DFT results

Experimentally, Br3CsPb (Pnma) has a volume of 39.83 Å³/atom (diffraction). With PET-MAD-S 1.6 (machine-learned potential), we obtain for orthorhombic Br3CsPb a mean atomic volume of 38.5 Å3/atom.
Calculations on CdCl2-type Cl2Ni (-4.5% (0001) biaxial strain, out-of-plane dimension fixed) with MACE-MPA-0+D3(BJ) (machine-learned potential) (remark: without LO-TO splitting) yield a highest Γ-point phonon frequency of 264 1/cm.
Experimentally, NiSb (P63/mmc) has a volume of 17.22 Å³/atom (diffraction). Calculations on breithauptite (NiSb) (space group P63/mmc) with PBEsol yield a mean atomic volume of 16.8 Å3/atom.
Calculations on wurtzite InSb (space group P63mc) (+0.8% biaxial strain in the (0001) plane) with PBE yield an energy relative to the unstrained structure of 1.161 meV per atom and a mean in-plane normal stress in the tension-positive convention of 0.631 GPa.
With HSE03, we obtain for MnSb2Se4 (space group C2/m) (alternating spin-up and spin-down (001) planes) a computed minimum vertical band gap of 1.171 eV and a largest single-site spin moment (m_max) of 4.476 Bohr magnetons.
Calculations on RhCo (space group P-6m2) (+2.4% biaxial strain in the (10-10) plane) with rSCAN yield a net spin moment of 1.37 Bohr magnetons per atom.
With PET-OMat-S (machine-learned potential), we obtain for O13Pb4Sb2Zr2 (space group Imm2) (ε_[100] = -3.6%, uniaxial) a mean atomic volume of 14.7 Å3/atom.
With r2SCAN, we obtain for CdTe6Zn5 (space group P3m1) a VRH shear modulus G of 22.05 GPa, a Young's modulus (Voigt–Reuss–Hill average) of 57.26 GPa, an elastic stiffness c11 of 77.91 GPa, an elastic stiffness c12 of 34.63 GPa and an elastic stiffness c13 of 26.09 GPa.
With PET-OMat-S (machine-learned potential), we obtain for ordered Cs0.5K0.25Li0.25Cl (space group P4mm) an E_form of -2.03 eV/atom.
With PBEsol, we obtain for cubic BaZrO3 (space group Pm-3m) (-1% biaxial strain in the (111) plane) an energy relative to the unstrained structure of 2.843 meV per atom and a mean in-plane normal stress in the tension-positive convention of -3.141 GPa.
With PET-OMAD-S (machine-learned potential), we obtain for ordered Mg0.5Zn0.5O (space group R-3m) (ε_[1-100] = +2%, uniaxial) (remark: without LO-TO splitting) a highest Γ-point phonon frequency of 527 1/cm.
With LDA, we obtain for ordered CuIn0.5Ga0.5O2 (space group P-3m1) (+2.4% (10-10) biaxial strain) (remark: doubtful: it includes the strain energy of another functional's geometry) an energy relative to the unstrained structure of 37.88 meV per atom.
With PBE0@PBE, we obtain for BiO6Pb2Ta (space group I4/m) a computed band gap E_g of 2.86 eV.
Calculations on Si2TaTi3Zn2 (space group C2/m) with PET-MAD-S 1.6 (machine-learned potential) yield a mean atomic volume of 14.9 Å3/atom.
Calculations on AlHfPdZr (space group F-43m) with PBEsol yield a density of states N(E) averaged over approximately E_F ± 0.2 eV of 1.555 states/eV per atom and a mean Fermi velocity ⟨v_F⟩ of 2.278 10⁵ m/s.
With PBEsol, we obtain for ordered Mg0.25Zn0.75O (space group P3m1) (+1% (11-20) biaxial strain) a lattice parameter a of 3.267 Å, a c lattice constant of 10.47 Å, a ρ_calc of 4.933 g/cc, a mean distance to the closest neighbouring atom of 1.979 Å, a minimum first-shell coordination distance d_min of Mg of 1.966 Å and a longest Mg bond length in the first coordination shell of 1.992 Å.
With PET-OMat-S (machine-learned potential), we obtain for Ag2PdSn (space group P4/nmm) (remark: without LO-TO splitting) a highest Γ-point phonon frequency of 156 1/cm.
Calculations on rutile GeO2 (sheared by +1.5% between the [110] and [001] axes) with PBE yield an electron effective mass m* of 0.21 m₀.
Calculations on SnSi5C6 (space group P3m1) (+2% uniaxial strain along [0001], other dimensions held) with GFN1-xTB (tight binding) yield an energy relative to the unstrained structure of 6.058 meV per atom and a uniaxial stress σ (positive in tension) of 8.169 GPa.
Calculations on Ag2La2Mn3O10 (space group I4/mmm) with r2SCAN yield a largest single-site spin moment (m_max) of 3.050 Bohr magnetons.
With r²SCAN+rVV10, we obtain for Ru3RhCo2Al6 (space group Cmmm) (remark: doubtful: it includes the strain energy of another functional's geometry) an E_form of -0.76 eV/atom.
Calculations on FeO6Sb2Ti (space group Pmm2) with SevenNet-l3i5 (machine-learned potential) (remark: not the ground state) yield a lowest optical phonon frequency at Γ (imaginary shown as negative) of -143.1 1/cm.
With LDA, we obtain for LuY (space group P-6m2) a density of states N(E) averaged over approximately E_F ± 0.2 eV of 1.740 states/eV per atom and a mean Fermi velocity ⟨v_F⟩ of 3.046 10⁵ m/s.
With LDA+SOC, we obtain for HfNbC2 (space group P4/mmm) a density of states N(E) averaged over approximately E_F ± 0.2 eV of 0.311 states/eV per atom and a mean Fermi velocity ⟨v_F⟩ of 6.787 10⁵ m/s.